Simulation summary

Formula & Space group & Case & Method & Remark & Result & expt. \\
\hline
4H-silicon carbide & - & - & PBEsol & without LO-TO splitting & maximum zone-center phonon frequency (no LO-TO splitting) 903 1/cm & SiC (3-layer polytype, F-43m): highest zone-centre phonon = 795 cm⁻¹ (Raman) \\
Ag2CO3 & C2/c & - & HSE06 & - & calculated direct gap Eg,dir 3.103 eV & - \\
MnFe2 & Cmme & - & PBEsol & - & cell volume per atom 10.7 Å3/atom & - \\
Ni2InSb & Pmn21 & -0.75% uniaxial strain along [010] & WC & - & DOS within ~0.2 eV of EF 0.379 states/eV per atom & - \\
Ni4SiPd3 & Pm & ferromagnetic (010) planes stacked antiferromagnetically & PBEsol & - & mass per unit volume 9.978 g/cm³; mean nearest-neighbour (NN) spacing 2.407 Å & - \\
Sr2RuSnO6 & P4/mmm & - & PBEsol & doubtful & magnetic moment 0.14 Bohr magnetons per atom & - \\
Re2SeTe3 & P3m1 & - & LDA (VWN) & doubtful & magnetic moment 0.00 Bohr magnetons per atom & - \\
scandium phosphate & I-4 & (001) biaxial strain, ε = +1.6% & PBE & doubtful & me* 8.25 m₀ & - \\
O3-type Na3BiNi2O6 & - & - & PBE+U & - & a-axis lattice constant 5.469 Å; b-axis lattice constant 9.477 Å; c-axis lattice parameter 5.744 Å; conventional unit cell angle β 108.3 degrees & a = 5.4, b = 9.352, c = 5.68 Å (diffraction refinement in C2/m, on the paper's own axes) \\
Co4Ge7Si & C2 & - & PBE & - & a-axis lattice constant 10.84 Å; b-axis lattice constant 5.640 Å; c-axis lattice parameter 5.639 Å; mass per unit volume 7.440 g/cm³; mean nearest-neighbour (NN) spacing 2.441 Å; conventional unit cell angle β 90.10 degrees & - \\
palladium silicide & I4/mmm & - & MACE-MPA-0 (machine-learned potential) & doubtful & Voigt–Reuss–Hill shear modulus 44.53 GPa; Hill Young's modulus EH 120.6 GPa; C11 203.8 GPa; C12 104.1 GPa; C44 41.29 GPa; Poisson's ratio νH in the Hill approximation 0.354 & - \\
CoNi3Si4 & R3 & +2% biaxial strain in the (0001) plane, other dimensions held & PBE & - & mean nearest-neighbour (NN) spacing 2.381 Å; distance from cobalt to the closest atom in its first coordination shell 2.324 Å; longest center-to-vertex distance in the Co coordination polyhedron 2.448 Å & - \\
In2AlSb3 & I-4m2 & - & PET-MAD-S 1.6 (machine-learned potential) & - & formation energy -0.24 eV atom⁻¹ & - \\
AlB3P4 & Imm2 & - & PBE+D3(BJ) & - & cell volume per atom 16.7 Å3/atom & - \\
W3Al & Pm-3n & on the lattice of V3Al & PET-OMAD-S (machine-learned potential) & - & bulk modulus 429 GPa & - \\
InGaN2 & P3m1 & - & PBEsol & - & cell volume per atom 13.4 Å3/atom & - \\
rock-salt indium nitride & Fm-3m & - & PBE+D4 & - & DOS within ~0.2 eV of EF 0.020 states/eV per atom & - \\
AlBP2 & R3m & - & PET-OMat-S (machine-learned potential) & - & bulk modulus 104 GPa & - \\
Mg3ZnO4 & Pmmm & -3% uniaxial strain along [100], other dimensions held & WC & - & E(ε) − E(0) 9.423 meV/atom; σ (uniaxial, tension positive) -10.87 GPa & - \\
titanium orthosilicate & P-6m2 & +1% strain applied along the [11-20] axis & rigid-ion Morse (force field) & - & E(ε) − E(0) 0.604 meV/atom; σ (uniaxial, tension positive) 0.973 GPa & - \\
NaMoC3 & Pm-3m & lattice parameters set to NaMoO3 values & LDA & - & C11 585.4 GPa; C12 87.34 GPa; C44 -18.63 GPa & - \\
strontium zinc tungstate & P21/c & -0.75% strain applied along the [010] axis & HSE06@PBE & - & calculated band-gap energy 4.98 eV & - \\
Bi2RuFeO6 & R3 & -3.6% biaxial strain in (0001), no Poisson relaxation & PBEsol & - & calculated band-gap energy 0.00 eV & - \\
Mg2Cd6S3Se5 & Cm & +2% biaxial strain in (001), no Poisson relaxation & MACE-MPA-0 (machine-learned potential) & - & E(ε) − E(0) 6.533 meV/atom; mean in-plane normal stress in the tension-positive convention 1.800 GPa & - \\